## Fe2NiGa in F-43m
MS-PBEl results
net moment: 1.3 μB per atom
measured: saturation moment per atom 1.222 μB (inverse Heusler, Hg2CuTi type, SQUID magnetometry)

## VRuCoPt in Pmmm
MACE-MPA-0 (machine-learned potential) results
bulk modulus: 251 GPa

## V4AlInC2 in P-3m1, 2 + 2 superlattice
r2SCAN results
volume: 13 Å³ per atom

## MnWP2 in P63/mmc
WC results
net moment: 0.4 μB per atom

## Ta₂W in P4/mmm
AM05 results
density of states within about 0.4 eV of the Fermi level: 0.930 states/eV per atom

## HfTiPd₂Ni₂Al₂ in Pmn2₁, superlattice with 2/2 periodicity
MACE-MPA-0 (machine-learned potential) results
remark: doubtful: it relaxed to a cell whose proportions differ from the given one's by over 8%
bulk modulus: 147 GPa

## MgCdY₆Al₄ in P4/mmm, superlattice with 1/1 periodicity
PBEsol results
volume: 24 Å³ per atom

## Mo₂RhCo in I4/mmm
r2SCAN+rVV10 results
energy of formation: 0.0 eV per atom

## ZrTiO4 in I-4m2, 1 + 1 superlattice
WC results
volume: 13 Å³ per atom

## NbPd₃ in Pmmn
MS2 results
remark: doubtful: it includes the strain energy of another functional's geometry
energy of formation: -0.4 eV per atom

## VSe₂H, isolated sheet, bilayer, one layer rotated by 180°, Se directly above H
rVV10 results
computed band gap: 1.1 eV

## zirconium(IV) selenide (ZrSe₂) in R3̄m
r2SCAN+rVV10 results
volume: 26 Å³ per atom